CuSb [Fm-3m, no. 225] was studied in SCAN+rVV10, where its mean atomic volume equals 19 Å³/atom.
Within GGA-PBEsol, YScS4 [P-1] is found to have a maximum phonon frequency at Γ (simulation cell) of 507.8 1/cm and an energy relative to the composition-weighted average of YS2 and ScS2 in their C2/m forms of 12.71 meV per atom.
ZnAl2SiN4 [Pm, no. 6] was studied in PET-MAD-S 1.6+D3(BJ) (machine-learned potential), where its formation energy per atom equals -1.3 eV atom⁻¹.
WAlS4 [Cmmm, no. 65] was studied in optB88-vdW, where its electronic density of states near the Fermi level (within about 0.2 eV) equals 0.598 states/eV per atom.
Within HSE03, RhPdNi2Ge2 [P4mm, no. 99] is found to have a calculated bandgap energy of 0.0 eV.
Within MS1, MnFe2Pb3 [Cmmm] is found to have an electronic density of states near the Fermi level (within about 0.2 eV) of 0.455 states/eV per atom, a degree of spin polarisation around EF of 5.01 % and a largest single-site spin moment (m_max) of 3.688 Bohr magnetons.
Y3Pd2Al [P4/mmm, no. 123] was studied in GGA-PBEsol, where its C33 equals 104.7 GPa, its C44 equals 39.42 GPa, its direction-averaged Drude plasma frequency equals 4.361 eV, its intraband plasma energy for polarisation parallel to the basal plane equals 4.503 eV, its Drude plasma frequency for light polarized along c equals 4.061 eV and its product of resistivity and electron mean free path, averaged over directions equals 13.78 10⁻¹⁶ Ω m².
Within HISS, Tl3VSe4 [I-43m] (+1.5% biaxial strain in the (111) plane) is found to have a calculated min. direct gap of 2.598 eV.
Within HSE, LaCr2SiGeC [P4mm] is found to have a mean atomic volume of 16 Å³/atom.
stannite Cu2CdSiTe4 [I-42m] (-2% uniaxial strain along [100]) was studied in sX-LDA, where its calculated min. direct gap equals 1.272 eV.
NbAgAu3 [Cm, no. 8] was studied in r²SCAN, where its electronic density of states near the Fermi level (within about 0.4 eV) equals 0.707 states/eV per atom, its maximum phonon frequency at Γ (simulation cell) equals 171.0 1/cm and its energy relative to the composition-weighted average of NbAu4 and NbAg4 in their I4/m forms equals -42.70 meV per atom.
Cd5S2Se3 [I-4m2, no. 119] was studied in HSE, where its calculated min. direct gap equals 1.707 eV.
wurtzite GaN [P63mc] (+1.5% shear strain between [0001] and [1-100]) was studied in LDA, where its energy relative to the unstrained structure equals 0.737 meV per atom and its τ equals 1.359 GPa.
Within GGA-PBEsol, CdZn3O4 [R-3m, no. 166] is found to have a mean atomic volume of 10 Å³/atom.
Within GGA-PBEsol, ErMnNi4 [F-43m] is found to have a net magnetization of 1.4 Bohr magnetons per atom.
Rh2AgIn3 [P4/mmm, no. 123] was studied in AM05, where its electronic density of states near the Fermi level (within about 0.2 eV) equals 0.436 states/eV per atom.
Within GGA-PBEsol, Ti2PtPdGa2 [P-6m2] (at 12 GPa) is found to have a minimum optical phonon frequency ω_min at the Γ point (imaginary modes negative) of 66.96 1/cm.
BaSrAuSb [F-43m, no. 216] was studied in HSE, where its C44 equals 15.51 GPa, its VRH Poisson's ratio equals 0.260, its longitudinal sound velocity vl (polycrystalline) equals 3.017 km s⁻¹, its polycrystalline shear wave velocity equals 1.719 km s⁻¹ and its θD from elastic constants equals 177.0 K.
When InAsO4 (phase not stated) is measured, the formation enthalpy is -233.8 kcal/mol, or -1.69 eV/atom (298 K). Within HSE, InAsO4 [I41/amd, no. 141] is found to have a formation energy per atom of -1.4 eV atom⁻¹.
BiMoN3 [Cmcm, no. 63] was studied in mBEEF, where its calculated bandgap energy equals 0.5 eV.
Within HSE, CdInGaTe4 [I-4, no. 82] is found to have a CBM effective mass of 0.14 m_0.
Ag2Al [I4/mmm, no. 139] was studied in EAM (force field) (remark: doubtful: it relaxed to a cell whose proportions differ from the given one's by over 8%), where its minimum optical phonon frequency ω_min at the Γ point (imaginary modes negative) equals 131.2 1/cm.
Sc3BPb [Pm-3m, no. 221] was studied in PET-OMAD-S (machine-learned potential), where its longitudinal sound velocity vl (polycrystalline) equals 5.383 km s⁻¹, its polycrystalline shear wave velocity equals 3.402 km s⁻¹ and its θD from elastic constants equals 411.7 K.
Within GGA-PBEsol, LiAuAl2S4 [I-4, no. 82] is found to have a θD from elastic constants of 275.2 K.
Within PBEsol+D3(BJ), AsTe2 [C2/m, no. 12] (sheared by +1.5% between the [001] and [010] axes) is found to have an energy relative to the unstrained structure of 0.296 meV per atom and a τ of 0.243 GPa.
Within PET-OMat-S (machine-learned potential), Pd2AlSn3 [Pn-3m, no. 224] is found to have a maximum phonon frequency at Γ (simulation cell) of 178.3 1/cm and an energy relative to the composition-weighted average of PdAl2 and PdSn2 in their Fm-3m forms of 23.32 meV per atom.
W2Cr3Fe [Amm2, no. 38] was studied in GGA-PBEsol, where its electronic density of states near the Fermi level (within about 0.2 eV) equals 0.989 states/eV per atom, its degree of spin polarisation around EF equals 33.64 %, its Hill shear modulus equals 102.3 GPa, its Young's modulus (Voigt–Reuss–Hill average) equals 273.2 GPa, its largest single-site spin moment (m_max) equals 1.676 Bohr magnetons and its VRH Poisson's ratio equals 0.335.
NiCuSb2 [P-3m1] (+2% biaxial strain in the (11-20) plane, other dimensions held) was studied in GGA-PBEsol, where its minimum optical phonon frequency ω_min at the Γ point (imaginary modes negative) equals 103.4 1/cm.
When CuInSe2 (I-42d) is measured, the volume is 24.30 Å³/atom (293 K, diffraction). Within PET-OMAD-S (machine-learned potential), CuInSe2 [R3m, no. 160] is found to have a mean atomic volume of 24 Å³/atom.
Within rev-vdW-DF2, AgAuZnSiTe4 [I-4, no. 82] is found to have a formation energy per atom of 0.0 eV atom⁻¹.
Within r²SCAN, Al2SiO5 [Cmcm, no. 63] (at the lattice parameters of Al2TiO5) (remark: without LO-TO splitting) is found to have a highest Γ-point phonon frequency of 894 1/cm.
chalcopyrite AgGaSe2 (ε = +2.4% along [110], all other strain components zero) was studied in PET-OMAD-S+D3(BJ) (machine-learned potential), where its minimum optical phonon frequency ω_min at the Γ point (imaginary modes negative) equals 20.28 1/cm.